First-principles data

crystal & symmetry & case & expt. & functional & remark & highest Γ-point phonon frequency [cm-1] \\
\hline
SrS$_{2}$ (strontium disulfide) & Immm & - & SrS2 (C2/c): highest zone-centre phonon 474 cm⁻¹ (nanostructure, Raman) & GGA-PBEsol & without LO-TO splitting & 464 \\
RuB (ruthenium monoboride) & P-6m2 & +3.6% equibiaxial strain in (11-20) & - & optB88-vdW & without LO-TO splitting & 471 \\
cesium rubidium indium bromide CsRb$_{2}$InBr$_{4}$ & P2/m & +2.4% [010] uniaxial strain & - & GGA-PBEsol & without LO-TO splitting & 101 \\
P (phosphorus) & R-3m & at 6 gigapascals & P (orthorhombic A17 black phosphorus, Cmce) at ambient pressure: highest zone-centre phonon 467 cm⁻¹ (Raman) & r2SCAN+D3(BJ) & without LO-TO splitting & 612 \\